When cubic Hf2Zr6ON (Fm-3m) (+1% uniaxial strain along [110]) is calculated with DFT (LDA), the D(E) averaged from about 0.2 eV below to about 0.2 eV above E_F is 0.808 states/eV per atom. When trigonal Sr6Pt2Au (P-31m) (+2.4% biaxial strain in the (0001) plane, other dimensions held) is calculated with PET-MAD-S 1.6 (machine-learned potential), the strain energy E_s is 8.653 meV/atom and the mean in-plane normal stress in the tension-positive convention is 1.432 GPa. We ran TPSS on orthorhombic Ti2NbB4 (Immm) (remark: doubtful: it includes the strain energy of another functional's geometry) and found that its E_f is -0.9 eV atom⁻¹. When cubic NbRuCoIr (F-43m) is calculated with DFT-PBEsol, the lowest optical phonon frequency at Γ (imaginary shown as negative) is 36.51 1/cm. When cubic RuPtP (F-43m) is calculated with DFT-PBEsol, the E_f is -0.5 eV atom⁻¹. When triclinic C8H6BrN3O2 (P-1) (-1.2% biaxial strain in the (001) plane) is calculated with r2SCAN+rVV10, the hole conductivity effective mass (directional harmonic mean) is 2.638 m0, the strain energy E_s is 0.388 meV/atom and the mean in-plane normal stress in the tension-positive convention is -0.497 GPa. When orthorhombic Nb3Mo2Ru (Cmmm) is calculated with PET-OMAD-S (machine-learned potential), the shear modulus (VRH average) is 77.71 GPa, the Young's modulus (Voigt–Reuss–Hill average) is 208.1 GPa, the Poisson's ratio (Hill) is 0.339, the longitudinal wave speed c_L in a polycrystal is 5.681 km/s, the S-wave velocity of the polycrystalline material is 2.803 km/s and the Debye temperature (elastic) is 371.8 K. When cubic ZnO (F-43m) is calculated with PBEsol+D3, the volume is 12 Å3/atom. In experiments on ZnO (P63mc), the volume is 11.90 Å³/atom (293 K, diffraction). When C5H5NO (P41212) (at 2 GPa) is calculated with DSH, the computed energy band gap is 5.9 eV. When Cs2KCrF6 (Fm-3m) is calculated with MACE-MPA-0 (machine-learned potential), the shear modulus (VRH average) is 12.67 GPa, the Young's modulus (Voigt–Reuss–Hill average) is 32.68 GPa, the elastic stiffness constant C11 is 48.19 GPa, the elastic stiffness constant C12 is 14.66 GPa, the elastic stiffness constant C44 is 10.50 GPa and the Poisson's ratio (Hill) is 0.289. When cubic TiO (F-43m) is calculated with DFT-PBEsol, the volume is 12 Å3/atom. As measured, TiO (Fm-3m) has a volume of 9.89 Å³/atom (diffraction). When monoclinic SnTiSe4 (C2/m) is calculated with rev-vdW-DF2, the D(E) averaged from about 0.2 eV below to about 0.2 eV above E_F is 0.365 states/eV per atom. We ran DFT-HSE06 on tetragonal MgCd3Te4 (I-42m) (+0.75% biaxial strain in the (110) plane) and found that its computed lowest direct bandgap is 1.855 eV, its hole conductivity effective mass (directional harmonic mean) is 0.306 m0, its strain energy E_s is 0.648 meV/atom and its mean in-plane normal stress in the tension-positive convention is 0.483 GPa. When rhombohedral InCuO (R-3m) is calculated with N12 (remark: doubtful: the average over energy may be far from the value at the Fermi level itself, and can even change the other way), the D(E) averaged from about 0.4 eV below to about 0.4 eV above E_F is 0.208 states/eV per atom. We ran r2SCAN+D3(BJ) on monoclinic VMoSe4 (Cm) and found that its D(E) averaged from about 0.2 eV below to about 0.2 eV above E_F is 0.578 states/eV per atom. When triclinic C16H4F6P2Se2 (P-1) is calculated with HSE06+D3(BJ), the computed lowest direct bandgap is 2.169 eV, the hole conductivity effective mass (directional harmonic mean) is 2.187 m0, the shear modulus (VRH average) is 6.12 GPa, the Young's modulus (Voigt–Reuss–Hill average) is 15.62 GPa and the Poisson's ratio (Hill) is 0.276. When tetragonal SnB2Te4 (I422) is calculated with DFT-PBEsol, the density is 6.036 g/cm^3, the mean nearest-neighbour distance is 2.425 Å, the unit-cell parameter a is 7.726 Å, the cell parameter along the c axis is 5.999 Å and the mean Sn-site bond distance (CN = 8) is 3.276 Å. When Ca2Au4Zn3Ga (P-4m2) is calculated with DFT (LDA) (remark: doubtful: it includes the strain energy of another functional's geometry), the E_f is -0.5 eV atom⁻¹. When tetragonal Ag2Bi2ZrO4Se2 (I4/mmm) (+1.5% biaxial strain in the (001) plane) is calculated with BEEF-vdW (remark: doubtful), the absorption index k at 589 nm is 0.836. When cubic Sc6MgZnO2 (Fm-3m) is calculated with HSEsol, the computed energy band gap is 0.0 eV. When cubic Ca6In2O (Fm-3m) is calculated with DFT-HSE06, the D(E) averaged from about 0.2 eV below to about 0.2 eV above E_F is 0.892 states/eV per atom, the elastic stiffness constant C11 is 9.28 GPa, the elastic stiffness constant C12 is 48.94 GPa and the elastic stiffness constant C44 is 35.90 GPa. We ran HSE06+D3(BJ) on triclinic C3H6N8 (P-1) (at 2 GPa) and found that its volume is 8 Å3/atom. When C3H6N8 (P-1) at ambient pressure is measured, the volume is 8.57 Å³/atom (150 K, diffraction). When rhombohedral Sc2Rh4ZnAl (R-3m) is calculated with r2SCAN+rVV10, the E_f is -1.0 eV atom⁻¹. When Ti2Ag (I4/mmm) (-1.5% uniaxial strain along [001]) is calculated with DFT-r2SCAN, the volume is 17 Å3/atom.